{"formula": "CuNaO2", "sg": "C2/m", "xc": "r²SCAN", "surface energy weighted by Wulff facet area fractions [J m-2]": 0.59, "percentage area of the main crystallographic form in the equilibrium habit [%]": 48, "ECS flatness": 2.45, "elongation ratio of the Wulff shape": 1.21, "sphericity Ψ of the equilibrium particle shape": 0.75, "formation energy of a 5 nm nanoparticle [eV atom⁻¹]": -1.091}
{"formula": "LaCI", "sg": "C2/m", "xc": "vdW-DF-cx", "computed E_gap [eV]": 0.00, "observed": "band gap = 0 eV (a metal, no gap)"}
{"formula": "Y2LiO2N", "sg": "P-3m1", "case": "face: (0 0 1)", "xc": "r²SCAN", "surface energy weighted by Wulff facet area fractions [J m-2]": 0.83, "percentage area of the main crystallographic form in the equilibrium habit [%]": 62, "ECS flatness": 1.69, "elongation ratio of the Wulff shape": 1, "sphericity Ψ of the equilibrium particle shape": 0.82, "formation energy of a 5 nm nanoparticle [eV atom⁻¹]": -2.595}
{"formula": "CsAgSc2S4", "sg": "R3m", "xc": "r²SCAN", "formation energy per atom [eV atom⁻¹]": -1.69}
{"formula": "CuCr2O7", "sg": "C2/c", "xc": "r²SCAN", "density ρ [g/cc]": 3.01, "signed distance to the hull of all other phases (positive above) [meV per atom]": -3, "E_coh per atom [eV atom⁻¹]": 4.61}
{"formula": "Ru3LuC (111)", "sg": "Pm-3m", "xc": "r²SCAN", "surface formation energy [J m-2]": 2.53}
{"formula": "Zr6Nb2C7", "sg": "Fm-3m", "xc": "r²SCAN", "magnetic moment per atom [μ_B/atom]": 0.00}
{"formula": "massicot (PbO)", "xc": "HSE06+D3", "computed lowest direct bandgap [eV]": 3.20, "density ρ [g/cc]": 10.03, "signed distance to the hull of all other phases (positive above) [meV per atom]": 10, "observed": "density = 9.641 g/cm³ (massicot, 300 K, X-ray cell volume); PbO (P4/nmm): smallest direct gap = 2.84 eV (300 K, optical absorption)"}